Simulation summary

## GaAl3As4 (space group P1), Mg on the Ga site (MgGa), 1 in 4
PBEsol results
cell length a: 4.026 Å
unit cell dimension b: 6.962 Å
unit-cell edge length c: 6.984 Å
avg. dopant–NN distance (4 neighbors): 2.566 Å
per-atom volume change ΔV/V0: 0.950 %

## 2H-gallium arsenide(10-10) surface, 3.4 Å film
r2SCAN results
computed electronic band gap: 2.1 eV
expt.: bulk GaAs (phase not stated): band gap 1.42 eV (298 K, direct, intrinsic)

## face-centered cubic palladium, neutral native Pd interstitial (Pd_i), 27-atom cell, from the pure elements
SevenNet-0 (machine-learned potential) results
formation enthalpy: 4.1 eV

## Ge2SSe (space group Pmc2_1)
LDA results
computed minimum direct band gap: 0.474 eV
expt.: Ge2SSe (alloy, Pnma): smallest direct gap 1.38 eV (polarised absorption and photoreflectance)

## Hf2Pt2SeS7, atomically thin sheet
PW91 results
remark: doubtful
electron affinity χ: 5.0 eV

## W2S3Se (space group Pm), atomically thin sheet, 2 layers
PBE+D3(BJ) results
computed minimum direct band gap: 1.515 eV

## BiSbI6 (space group R3)
HSE06@PBE results
computed electronic band gap: 2.7 eV

## SnTiS4 (space group P-3m1), vanadium on the Ti site, 1 in 4
MACE-MPA-0 (machine-learned potential) results
remark: doubtful: it includes the strain energy of another functional's geometry
ΔE_sub: 1.6 eV

## BiTeI (bismuth telluroiodide) (space group P6_3mc), atomically thin sheet, 4 layers
PBE+D3(BJ) results
computed electronic band gap: 0.4 eV
expt.: bulk BiTeI (trigonal polar layered, P3m1): band gap 0.36 eV (optical spectroscopy)

## KBiS2 (space group R-3m), (11-20) surface, 8.3 Å film
HSE06@PBE results
electron affinity χ: 2.1 eV

## Sc2YN3 (space group P-3m1), (10-10) surface, 5.6 Å film
PBEsol results
avg. NN distance rNN: 2.021 Å
film thickness measured between the outermost atomic centers: 4.153 Å
min. internuclear distance: 1.977 Å

## CoNiAl2 (space group P4/mmm)
PBE results
density of electronic states g(E) within roughly 0.2 eV on either side of the Fermi level: 0.565 states/eV per atom
average electron speed at the Fermi level: 3.560 10⁵ m/s

## graphite (C) (space group P63/mmc), sheet, 2 layers
HSE06 results
remark: doubtful
electron work function: 4.3 eV
expt.: C (graphene, P63/mmc): work function 4.34 eV (monolayer, film)

## Pd2Ni3 (space group C2/m)
MACE-MPA-0 (machine-learned potential) results
GH: 62.92 GPa
VRH Young's modulus: 169.0 GPa
Poisson's ratio νH in the Hill approximation: 0.343
vL (polycrystal): 5.112 km s⁻¹
transverse elastic wave velocity in the polycrystal: 2.501 km s⁻¹
ΘD (elastic): 357.1 K

## Li4SSe(11-20) surface (space group R-3m), 8.3 Å film
revTPSS results
remark: doubtful: it includes the strain energy of another functional's geometry
surface energy γ: 0.5 J/m2

## Y2ScGaAlN5 (space group Cm)
PBEsol results
remark: doubtful: the cell and its end members may not have kept one structure
energy relative to the composition-weighted average of Y2Sc2AlN5 and Y2Ga2AlN5 in their Cm forms: 24.82 meV per atom

## InAl5As6 (space group P-3m1)
RPBE results
density of electronic states g(E) within roughly 0.4 eV on either side of the Fermi level: 0.248 states/eV per atom

## Mg4ZnO5, slab model of the (100) surface, about 13 Å thick ({211} on the underlying cubic axes)
r2SCAN results
computed minimum direct band gap: 0.522 eV

## zincblende gallium antimonide(110) surface (space group F-43m), 10.7 Å film
LDA results
electron affinity χ: 4.3 eV
expt.: electron affinity 4.06 eV (single crystal, (110) face, photoelectric threshold minus gap)

## Al2SeS (space group P6_3mc)
LDA results
computed electronic band gap: 1.1 eV

## Sc2SeTe2 (space group P-6m2)
PBE results
cell length a: 4.353 Å
unit-cell edge length c: 9.347 Å
crystallographic density Dx: 4.591 g/cc
avg. NN distance rNN: 2.799 Å
min. internuclear distance: 2.513 Å

## LaPtGe (space group I41md), (110) surface, 4.6 Å film
PET-OMat-S (machine-learned potential) results
surface energy γ: 0.9 J/m2

## W4As4IBr3 (space group Pm)
rev-vdW-DF2 results
ΔEf: 0.0 eV atom⁻¹

## rocksalt lead sulfide
PBE results
vL (polycrystal): 3.548 km s⁻¹
transverse elastic wave velocity in the polycrystal: 2.015 km s⁻¹
ΘD (elastic): 221.8 K
expt.: longitudinal speed of sound 3460 m/s (NaCl type), transverse speed of sound 1910 m/s (NaCl type), Debye temperature 229 K (from elastic constants)